Simulation summary

| Compound | Symmetry | Case | Method | Calculated energy band gap [eV] | experiment |
|---|---|---|---|---|---|
| Mg2Zn3O5 | C2/m | (100) surface, 3.4 Å film | GGA-PBE | 0.74 | Zn0.6Mg0.4O (alloy, wurtzite, P63mc): optical gap = 4.35 eV (film, 298 K, approximate, excitonic absorption edge, barrier layers, optical transmittance) |
| zinc-blende SiGe | - | (1 1 0)-oriented surface, H-passivated thin film, t = 3.9 Å | GGA-PBE | 2.21 | Si0.5Ge0.5 (alloy, amorphous): optical gap = 1.43 eV (film, hydrogenated a-Si,Ge:H, about 50 at.% Ge, magnetron sputtered, Tauc plot) |
| titania | - | (001)-oriented film, thickness ≈ 9 Å, Se substituted for the outermost O | HSE | 2.71 | - |
| InAl2As3 | P3m1 | (11-20) surface, 8.2 Å film | HSE06@PBE | 1.86 | - |
| Sr2AuC (strontium gold carbide) | - | (001)-oriented film, thickness ≈ 10 Å, Hg substituted for the outermost Au | GGA-PBEsol | 0.00 | - |
| β-AlGaO3 | - | - | mBJ | 5.45 | AlGaO3 (alloy, R-3c): band gap = 6.45 eV (film, XPS energy-loss onset) |
| B20 ruthenium monosilicide | - | - | GGA-PBE | 0.22 | band gap = 0.31 eV (activated resistivity) |
| ZrPbS2F2 | P4mm | freestanding sheet, number of layers: 2 | PBE+D3(BJ) | 0.00 | - |
| Ga3AlAs4 | Cm | (010) surface, 10.2 Å film | HSE06@PBE | 1.43 | Ga0.75Al0.25As (alloy, F-43m): band gap = 1.81 eV (film, 300 K, direct, reflectivity) |
| gallium trifluoride | Pm-3m | - | HSE06@PBE | 6.60 | GaF3 (R-3c): band gap = 9.8 eV |
| Sc2O3 | C2/m | - | GGA-PBEsol | 3.81 | Sc2O3 (Ia-3): band gap = 5.9 eV (single crystal) |
| 14H-cadmium(II) iodide | P3m1 | freestanding sheet, 1L | HSE06@PBE | 3.29 | bulk CdI2 (phase not stated): band gap = 3.1 eV (bulk) |
| Ag2GeS3 | Cmc2_1 | - | GGA-PBEsol | 0.43 | band gap = 1.98 eV (optical absorption edge) |
| rock-salt MgS | Fm-3m | - | GGA-PBEsol | 2.69 | - |
| TiCo5In2N2 (titanium cobalt indium nitride) | I4/mmm | - | HSE | 0.00 | - |
| AlInPAs | Pmm2 | - | HSE | 1.83 | - |